Simulation summary

chalcopyrite MgGeP2; HSE06; calculated direct band gap 2.07 eV; calculated Eg^SOC 2.07 eV; vs measured: MgGeP2 (sphalerite, F-43m): band gap = 2.0 eV
SrAg2GeSe4 [I222]; HSE06; calculated direct band gap 0.76 eV
hexagonal FeInO3; r²SCAN+U; calculated direct band gap 2.06 eV
Ce3ZrO8 [P4/mmm, tetragonal]; HSE06; calculated direct band gap 3.69 eV; calculated Eg^SOC 3.58 eV; density ρ 7.07 g cm⁻³; formation energy with respect to competing phases 46 meV per atom
AgHg2AlS4 [I-42m, tetragonal]; HSE06; calculated direct band gap 1.58 eV; calculated Eg^SOC 1.56 eV; density ρ 5.84 g cm⁻³; formation energy with respect to competing phases 5 meV per atom
Zn2Pt3O8 [C2/m, monoclinic]; r²SCAN+U; calculated direct band gap 1.64 eV
L-Mg2NF; HSE06; calculated direct band gap 3.74 eV
diamond cubic Si; HSE06; calculated direct band gap 3.31 eV; vs measured: smallest direct gap = 3.38 eV (298 K, approximate, transition at zone centre, electromodulation reflectance)
LiGe2N3 [Cmc21]; HSE06; calculated direct band gap 4.38 eV; calculated Eg^SOC 4.38 eV; vs measured: band gap = 3.9 eV (powder, diffuse reflectance), optical gap = 3.9 eV (at room temperature, by diffuse reflectance, on a powder)
SbB3O6 [C2, monoclinic]; r²SCANh; calculated direct band gap 5.78 eV; calculated Eg^SOC 5.23 eV; density ρ 3.78 g cm⁻³; formation energy with respect to competing phases -26 meV per atom
ordoñezite (ZnSb2O6); HSE06; calculated direct band gap 2.72 eV; vs measured: band gap = 3.35 eV (powder, UV-vis diffuse reflectance)
Gd3CuO6 [Cmmm, orthorhombic]; r²SCAN+U; calculated direct band gap 0.86 eV; calculated Eg^SOC 0.50 eV
Li2ZrTeO6 [R3, rhombohedral]; PBE0; calculated direct band gap 6.10 eV; density ρ 5.12 g cm⁻³; formation energy with respect to competing phases 0 meV per atom
ZnInGaTe4 [I-4, tetragonal]; HSE06; calculated direct band gap 1.79 eV
LaLuO3 [Pnma, orthorhombic]; HSE06; calculated direct band gap 6.36 eV; calculated Eg^SOC 6.33 eV; density ρ 8.19 g cm⁻³; formation energy with respect to competing phases 9 meV per atom; vs measured: optical gap = 5.6 eV (at an unstated temperature, on a single crystal)
K3GaF6 [Fm-3m, cubic]; HSE06; calculated direct band gap 8.41 eV
Mg2CdSeS2 [Cmc21, orthorhombic]; r²SCAN+rVV10; calculated direct band gap 2.93 eV
pseudobrookite-type MgTi2O5; HSE06; calculated direct band gap 4.54 eV; vs measured: band gap = 3.6 eV (298 K)
Gd2Si2O7 [P21/c, monoclinic]; HSE06; calculated direct band gap 6.43 eV
Ba3GeO4 [Pmn21, orthorhombic]; r²SCANh; calculated direct band gap 3.55 eV; calculated Eg^SOC 3.54 eV; density ρ 5.61 g cm⁻³; formation energy with respect to competing phases 137 meV per atom
Sr2GaGeP [P21/m, monoclinic]; r²SCANh; calculated direct band gap 1.07 eV; density ρ 4.07 g cm⁻³; formation energy with respect to competing phases 35 meV per atom
Li7NbO6 [R3, rhombohedral]; HSE06; calculated direct band gap 5.70 eV; density ρ 3.10 g cm⁻³; formation energy with respect to competing phases 37 meV per atom
BiGeTe3 [P-31m, trigonal]; HSE06; calculated direct band gap 0.76 eV
KCu2NbSe4 [Ama2, orthorhombic]; HSE06; calculated direct band gap 2.29 eV